First-principles data

## BeAlReO<sub>6</sub> (P2<sub>1</sub>)
r2SCAN+rVV10 results
ΔH<sub>f</sub>: -2.38 eV per atom

## Na2C2 (P42/mnm)
DFT-r2SCAN results
average volume per atom: 18.6 Å³ per atom
experimental value: Na2C2 (I41/acd): volume = 18.29 Å³/atom (diffraction)

## Ba<sub>3</sub>BiMn<sub>3</sub>N<sub>3</sub> (Fmmm)
DFT-r2SCAN results
mass per unit volume: 6.49 g/cm³
signed distance to the hull of all other phases (positive above): 132 meV/atom
crystal binding energy relative to isolated atoms: 3.93 eV per atom

## NiF<sub>3</sub> (P2<sub>1</sub>/c)
r2SCAN+U results
mass per unit volume: 4.37 g/cm³
signed distance to the hull of all other phases (positive above): 25 meV/atom

## KBF<sub>4</sub> (Cmcm)
r2SCAN0 results
theoretical bandgap: 11.45 eV

## ZrGeTe (P4/nmm)
DFT-r2SCAN results
shear modulus μ: 34 GPa
Young's modulus (Y): 79 GPa

## KHf<sub>2</sub>S<sub>4</sub> (P2/m), spin-unpolarized
DFT-PBE results
mass per unit volume: 4.82 g/cm³
crystal binding energy relative to isolated atoms: 5.30 eV per atom
DOS(E<sub>F</sub>): 0.32 per eV per atom

## SrCrO<sub>2</sub> (P4/mmm), start: HSE06
spin-polarised G0W0 from HSE06 results
onset of empty d states above E<sub>C</sub> in HSE06-based G0W0: 1.67 eV

## MnVO<sub>3</sub> (Pna2<sub>1</sub>)
r2SCAN+U results
ΔH<sub>f</sub>: -2.29 eV per atom

## Mg4NiS5 (R-3m)
r2SCAN+rVV10 results
ΔH<sub>f</sub>: -1.42 eV per atom

## Ba<sub>3</sub>SiO<sub>3</sub> (P4<sub>2</sub>/mcm)
DFT-r2SCAN results
average volume per atom: 22.0 Å³ per atom

## HfCo<sub>3</sub>Si<sub>2</sub> (P6/mmm)
the learned potential PET-OMATPES, at its own relaxed structure and not DFT's results
mean atomic volume of the MLFF-optimized structure: 12.34 Å³ per atom
MLFF-predicted E<sub>form</sub> after MLFF relaxation: -0.586 eV per atom
formation energy with respect to competing phases, with relaxations and energies from the same ML interatomic potential: 33 meV/atom

## Zr<sub>2</sub>IBr<sub>3</sub> (Pm)
r2SCAN+rVV10 results
average volume per atom: 26.8 Å³ per atom

## AgMo<sub>3</sub>Te<sub>3</sub> (P6<sub>3</sub>/m)
DFT-r2SCAN results
mass per unit volume: 7.05 g/cm³
signed distance to the hull of all other phases (positive above): 62 meV/atom
crystal binding energy relative to isolated atoms: 3.98 eV per atom
DOS(E<sub>F</sub>): 0.11 per eV per atom

## Be<sub>2</sub>HBO<sub>3</sub>F<sub>2</sub> (P1)
DFT-HSE06 results
ΔH<sub>f</sub>: -2.65 eV per atom

## K2RuS2 (Immm)
DFT-r2SCAN results
theoretical minimum vertical gap between the valence and conduction bands: 0.36 eV

## SnI3 (R3)
r2SCAN+rVV10 results
theoretical bandgap: 0.44 eV

## Co<sub>2</sub>Se<sub>2</sub>ICl (Pmm2)
r2SCAN+rVV10 results
remark: the magnetic order is undecided
maximum local magnetic moment: 0.19 μB
saturation magnetization: 0.01 T
unsigned degree of spin polarisation at E<sub>F</sub>: 39 %
energy advantage of parallel spin alignment over the best alternative arrangement: 0.0 meV per magnetic atom

## Co2GeSe3 (P21)
DFT-r2SCAN results
mass per unit volume: 7.43 g/cm³
signed distance to the hull of all other phases (positive above): 88 meV/atom
crystal binding energy relative to isolated atoms: 3.73 eV per atom
DOS(E<sub>F</sub>): 0.05 per eV per atom

## Cs2PtXe (Fm-3m)
r2SCAN+rVV10 results
bulk modulus K: 18 GPa

## Li<sub>13</sub>Ni<sub>2</sub>N<sub>4</sub> (P3m1)
DFT-r2SCAN results
total magnetic moment per atom: 0.00 μ_B/atom

## Cs<sub>3</sub>LaV<sub>2</sub>O<sub>8</sub> (P-3m1)
r2SCAN+rVV10 results
average volume per atom: 19.7 Å³ per atom

## fergusonite LaNbO<sub>4</sub>
DFT-r2SCAN results
total magnetic moment per atom: 0.00 μ_B/atom

## monoclinic SiAs (C2/m)
DFT-HSE06 results
theoretical bandgap: 1.82 eV
experimental value: band gap = 1.45 eV (powder, diffuse reflectance)

## U<sub>2</sub>AlC<sub>2</sub> (R-3m)
DFT-r2SCAN results
ΔH<sub>f</sub>: -0.27 eV per atom

## LaNiC<sub>2</sub> (Cc)
DFT-r2SCAN results
mass per unit volume: 6.69 g/cm³
signed distance to the hull of all other phases (positive above): 15 meV/atom
crystal binding energy relative to isolated atoms: 6.28 eV per atom
DOS(E<sub>F</sub>): 0.41 per eV per atom

## CuNi2O3 (C2/c)
r2SCAN+U results
maximum local magnetic moment: 1.64 μB
saturation magnetization: 0.00 T

## Cs<sub>3</sub>MnAs<sub>2</sub> (Ibam)
r2SCAN+rVV10 results
mass per unit volume: 4.46 g/cm³
signed distance to the hull of all other phases (positive above): 81 meV/atom
crystal binding energy relative to isolated atoms: 2.51 eV per atom
DOS(E<sub>F</sub>): 0.28 per eV per atom

## YFe<sub>2</sub>Co<sub>3</sub> (P6/mmm)
DFT-PBE results
average volume per atom: 14.2 Å³ per atom

## RbInH<sub>2</sub> (Cmcm), start: r²SCAN
G0W0 from r2SCAN results
smallest vertical quasi-particle gap at the G₀W₀ level with an r²SCAN reference: 1.99 eV
smallest vertical gap minus band gap by single-shot GW on r2SCAN orbitals: 0.02 eV

## CaDyV<sub>2</sub>O<sub>6</sub> (P-1)
r2SCAN+U results
mass per unit volume: 6.05 g/cm³
signed distance to the hull of all other phases (positive above): -11 meV/atom

## CsRbBe2O3 (C2/m)
DFT-HSE06 results
theoretical bandgap: 3.75 eV